DFT results

Within r2SCAN+rVV10, ordered In2Te3.5Se1.5 (space group Pm) is found to have a density of 5.90 g/cm^3, an energy relative to competing phases of 23 meV atom⁻¹ and a cohesive energy of 2.96 eV/atom.

Within phonons alone in r2SCAN, at 300 K, YSc7O4 (space group R3m) is found to have a r2SCAN electron mean free path at room temperature of 4.7 nm.

Within DFT-r2SCAN, MgAl2S4 (space group Fd-3m) is found to have a formation energy from the elements of -1.38 eV/atom.

Within r2SCANh, kamiokite (Fe2Mo3O8) is found to have a calculated lowest direct bandgap of 1.14 eV, a calculated band-gap energy (incl. SOC) of 1.13 eV, a density of 6.11 g/cm^3 and an energy relative to competing phases of -34 meV atom⁻¹. In experiments on it, the optical gap is 1.0 eV (taken as a direct gap, at room temperature, from a Tauc plot of absorption, on a single crystal), the band gap is 1.0 eV (polar hexagonal A2Mo3O8 (kamiokite type), single crystal, optical transmittance) and the density is 6.02 g/cm³ (kamiokite, X-ray density from cell).